## sodalite-type Ca₄Al₆O₁₃
HSE06 hybrid DFT results
calculated smallest valence-to-conduction band separation at the same k-point: 5.58 eV

## Ag2CdSiS4 in Pmn21
HSE06 hybrid DFT results
calculated smallest valence-to-conduction band separation at the same k-point: 2.21 eV
calculated density: 4.47 g/cm^3
energy relative to the most stable decomposition products: -16 meV/atom
experimental value: band gap = 2.56 eV (powder, diffuse reflectance)

## Mg₂ZnAs₂ in No. 156
HSE06 hybrid DFT results
calculated smallest valence-to-conduction band separation at the same k-point: 1.48 eV
calculated energy gap including spin-orbit interaction: 1.08 eV

## TlBiS2 in R-3m
HSE06 hybrid DFT results
calculated smallest valence-to-conduction band separation at the same k-point: 0.93 eV
calculated energy gap including spin-orbit interaction: 0.37 eV
experimental value: band gap = 0.4 eV

## YBiO₃ in No. 161
HSE06 hybrid DFT results
calculated smallest valence-to-conduction band separation at the same k-point: 4.70 eV
calculated density: 7.03 g/cm^3
energy relative to the most stable decomposition products: 64 meV/atom
experimental value: YBiO3 (defective fluorite-type cubic, Fm-3m): smallest direct gap = 3.6 eV (film, spectroscopic ellipsometry and optical transmission)

## CaY₂Te₄ in No. 10
r2SCAN meta-GGA results
calculated smallest valence-to-conduction band separation at the same k-point: 0.97 eV

## NaSb in No. 14
HSE06 hybrid DFT results
calculated smallest valence-to-conduction band separation at the same k-point: 1.08 eV
experimental value: band gap = 0.82 eV

## K₂NaSb in No. 63
HSE06 hybrid DFT results
calculated smallest valence-to-conduction band separation at the same k-point: 0.88 eV

## Ba₃Sc₂O₆ in No. 139
HSE06 hybrid DFT results
calculated smallest valence-to-conduction band separation at the same k-point: 3.42 eV

## tetragonal SrHfO₃ in No. 140
HSE06 hybrid DFT results
calculated smallest valence-to-conduction band separation at the same k-point: 5.78 eV
calculated energy gap including spin-orbit interaction: 5.64 eV
experimental value: SrHfO3 (Pnma): band gap = 6.1 eV (film, spectroscopic ellipsometry); SrHfO3 (cubic perovskite, Pm-3m): band gap = 6.1 eV

## beta-KSiH3 in Pnma
HSE06 hybrid DFT results
calculated smallest valence-to-conduction band separation at the same k-point: 3.14 eV

## Al2SiTe in P-3m1
HSE06 hybrid DFT results
calculated smallest valence-to-conduction band separation at the same k-point: 0.68 eV

## NaPbF₃ in No. 161
HSE06 hybrid DFT results
calculated smallest valence-to-conduction band separation at the same k-point: 5.78 eV

## SrV2O5 in Pmmn
HSE06 hybrid DFT results
calculated smallest valence-to-conduction band separation at the same k-point: 3.33 eV

## Cs₃OI in No. 194
r2SCAN meta-GGA results
calculated smallest valence-to-conduction band separation at the same k-point: 2.14 eV

## SrMg2(PO4)2 in P-3
HSE06 hybrid DFT results
calculated smallest valence-to-conduction band separation at the same k-point: 6.69 eV

## AsSe2 in C2
HSE06 hybrid DFT results
calculated smallest valence-to-conduction band separation at the same k-point: 1.89 eV
calculated energy gap including spin-orbit interaction: 1.73 eV

## ScI2Cl in C2/m
HSE06 hybrid DFT results
calculated smallest valence-to-conduction band separation at the same k-point: 3.07 eV

## ordered Cd₀.₅Zn₀.₅SiAs₂ in No. 82
HSE06 hybrid DFT results
calculated smallest valence-to-conduction band separation at the same k-point: 1.70 eV

## Rb2Sr3I8 in C2/m
HSE06 hybrid DFT results
calculated smallest valence-to-conduction band separation at the same k-point: 5.05 eV

## spinel MgRh₂O₄
HSE06 hybrid DFT results
calculated smallest valence-to-conduction band separation at the same k-point: 3.10 eV

## Pr₃CoO₆ in No. 36
r2SCAN+U results
remark: 4f levels left out
calculated smallest valence-to-conduction band separation at the same k-point: 1.99 eV

## Hg₂ZnS₃ in No. 36
HSE06 hybrid DFT results
calculated smallest valence-to-conduction band separation at the same k-point: 1.29 eV
calculated energy gap including spin-orbit interaction: 1.29 eV

## C₂N₂ in No. 61
HSE06 hybrid DFT results
calculated smallest valence-to-conduction band separation at the same k-point: 6.23 eV

## YNb₂O₅N in No. 62
HSE06 hybrid DFT results
calculated smallest valence-to-conduction band separation at the same k-point: 3.36 eV

## YAlTe₃ in No. 36
HSE06 hybrid DFT results
calculated smallest valence-to-conduction band separation at the same k-point: 1.60 eV

## AgBiSBr₂ in No. 63
HSE06 hybrid DFT results
calculated smallest valence-to-conduction band separation at the same k-point: 1.35 eV
calculated energy gap including spin-orbit interaction: 1.00 eV

## AgIn₂AsSe₂ in No. 119
HSE06 hybrid DFT results
calculated smallest valence-to-conduction band separation at the same k-point: 0.54 eV
calculated energy gap including spin-orbit interaction: 0.45 eV

## AgAsO₃ in No. 148
HSE06 hybrid DFT results
calculated smallest valence-to-conduction band separation at the same k-point: 2.21 eV

## chalcopyrite CuGaSe₂ in No. 122
HSE06 hybrid DFT results
calculated smallest valence-to-conduction band separation at the same k-point: 1.41 eV
experimental value: band gap = 1.68 eV (chalcopyrite)

## Hg3CdTe4 in P-43m
HSE06 hybrid DFT results
calculated smallest valence-to-conduction band separation at the same k-point: 0.33 eV

## ordered In₁.₅Ga₀.₅O₃ in No. 206
HSE06 hybrid DFT results
calculated smallest valence-to-conduction band separation at the same k-point: 2.83 eV
calculated energy gap including spin-orbit interaction: 2.75 eV